First-principles data

| crystal | symmetry | case | method | remark | result | experimental value |
|---|---|---|---|---|---|---|
| tetragonal CdCuZn2 | P4/mmm | - | PBEsol | doubtful | ⟨v_F⟩ 13.02 10⁵ m/s | - |
| rutile NbO2 | - | - | LDA+U | - | theoretical energy band gap 0.00 eV | NbO2 (I41/a): band gap = 0.88 eV |
| cubic ordered Mg0.25Cd0.75Se | P-43m | - | HSE06 | - | theoretical energy band gap 2.04 eV | - |
| orthorhombic Rb2PtTe2 | Immm | - | DD-RSH-CAM | - | theoretical energy band gap 1.98 eV | - |
| monoclinic TlSeO3F | P21/m | - | PBEsol | - | theoretical energy band gap 1.45 eV | - |
| rhombohedral ZnScAsSe | R3m | - | optB88-vdW | - | V/N 26.1 Å³/atom | - |
| trigonal Cs2CoS2F | P-3m1 | +0.75% uniaxial strain along [0001] | r²SCAN | - | energy difference ΔE with respect to the unstrained lattice 0.358 meV/atom; uniaxial stress (+ tensile, − compressive) 0.695 GPa | - |
| LiCaN | Pnma | - | PBEsol | - | V/N 14.0 Å³/atom | - |
| hexagonal Co2Ge | P63/mmc | - | HSE06 | - | min. optical phonon freq. at Γ (imag. as negative) 83.08 cm-1 | - |
| trigonal BeZn3Se4 | P3m1 | - | PBEsol | - | E_form -0.67 eV/atom | - |
| tetragonal CoNiTe2O2 | P4mm | -1.2% biaxial strain in the (001) plane | PBEsol | doubtful | energy difference ΔE with respect to the unstrained lattice 3.003 meV/atom | - |
| cubic NaAu3TiTe4 | P-43m | - | SevenNet-l3i5 (machine-learned potential) | - | V/N 32.1 Å³/atom | - |
| AlN | F-43m | - | PET-OMat-S (machine-learned potential) | - | V/N 10.7 Å³/atom | AlN (P63mc): volume = 10.43 Å³/atom (diffraction) |
| Au4PdSn3 | Pmm2 | - | PET-MAD-S 1.6 (machine-learned potential) | without LO-TO splitting | ω_max(Γ) 176 cm-1 | - |
| tetragonal Cd2SiO4 | I-42d | - | PBEsol | - | V/N 13.7 Å³/atom | - |
| tetragonal NbIrCo2 | P4/mmm | -1.6% biaxial strain in the (110) plane | PET-OMat-S (machine-learned potential) | - | min. optical phonon freq. at Γ (imag. as negative) 147.1 cm-1 | - |